potassium chloride (KCl) by DFT-PBEsol -> cell volume per atom 30.5 Å³ per atom; vs experiment: volume 31.15 Å³/atom (diffraction)
gold(I) sulfide (Au2S) (space group No. 224), +2% isotropic strain within the (001) plane by DFT-PBEsol -> cell volume per atom 24.0 Å³ per atom; vs experiment: unstrained Au2S (Pn-3m): volume 21.09 Å³/atom (diffraction)
zinc-blende CdS (space group F-43m), -3.6% biaxial strain in the (001) plane by DFT-PBE -> cell volume per atom 25.5 Å³ per atom; vs experiment: unstrained CdS (F-43m): volume 24.81 Å³/atom (diffraction)
hexagonal zinc selenide by DFT (r2SCAN) -> cell volume per atom 22.8 Å³ per atom; vs experiment: volume 22.39 Å³/atom (diffraction)
MgO (space group Fm-3m), -1.2% biaxial strain in the (111) plane by SevenNet-0+D3(BJ) (machine-learned potential) -> cell volume per atom 9.1 Å³ per atom; vs experiment: unstrained MgO (Fm-3m): volume 9.31 Å³/atom (296 K, diffraction)
CoNiAl2 (space group No. 123) by PET-OMat-S (machine-learned potential) -> cell volume per atom 11.8 Å³ per atom
MgBe2N2 (space group No. 164), under an applied pressure of 4.5 GPa by PET-MAD-S 1.6 (machine-learned potential) -> cell volume per atom 7.4 Å³ per atom; vs experiment: MgBe2N2 (P-3m1) at ambient pressure: volume 7.70 Å³/atom (diffraction)
Ba2Cl3F (space group No. 224) by DFT (LDA) -> cell volume per atom 28.0 Å³ per atom
B1 lithium chloride by DFT-PBEsol -> cell volume per atom 16.2 Å³ per atom; vs experiment: volume 17.00 Å³/atom (diffraction)
HfZr2C3 (space group No. 139) by PET-OMAD-S (machine-learned potential) -> cell volume per atom 12.6 Å³ per atom
monteponite (cadmium oxide) by PBE+D3(BJ) -> cell volume per atom 13.4 Å³ per atom; vs experiment: volume 12.95 Å³/atom (diffraction)
TlBiTe2 (space group C2/m) by PET-OMAD-S (machine-learned potential) -> cell volume per atom 33.6 Å³ per atom
geikielite (MgTiO3) (space group R-3), at 5 GPa by PET-OMAD-S (machine-learned potential) -> cell volume per atom 9.9 Å³ per atom; vs experiment: MgTiO3 (R-3) at ambient pressure: volume 10.25 Å³/atom (diffraction)
BePd2 (space group No. 139) by PET-OMAD-S (machine-learned potential) -> cell volume per atom 12.1 Å³ per atom
ordered ZnS0.5Te0.5 (space group No. 160) by Stillinger-Weber (force field) -> cell volume per atom 24.3 Å³ per atom
B2AsSb (space group No. 160), under an applied pressure of 8 GPa by DFT-PBEsol -> cell volume per atom 14.9 Å³ per atom
ordered Sn0.5Ge0.5 (space group No. 216) by GFN1-xTB (tight binding) -> cell volume per atom 28.3 Å³ per atom
GaBP2 (space group R3m), +1.5% uniaxial strain along [11-20] by DFT-PBE -> cell volume per atom 16.3 Å³ per atom
KYS2 (space group No. 166) by DFT-PBEsol -> cell volume per atom 25.1 Å³ per atom; vs experiment: volume 25.54 Å³/atom (293 K, diffraction)
blue gold (AuIn2) by DFT-PBE -> cell volume per atom 24.9 Å³ per atom; vs experiment: volume 22.91 Å³/atom (diffraction)
Li8Te3O (space group No. 221) by PET-MAD-S 1.6 (machine-learned potential) -> cell volume per atom 18.5 Å³ per atom
β1-Cu3Al by DFT (r2SCAN) -> cell volume per atom 12.1 Å³ per atom
rocksalt lead selenide (space group No. 225) by r²SCAN+rVV10 -> cell volume per atom 28.8 Å³ per atom; vs experiment: volume 28.67 Å³/atom (298 K, diffraction)
α-copper gallium oxide, under an applied pressure of 2.5 GPa by vdW-DF-cx -> cell volume per atom 11.0 Å³ per atom; vs experiment: CuGaO2 (R-3m) at ambient pressure: volume 11.32 Å³/atom (diffraction)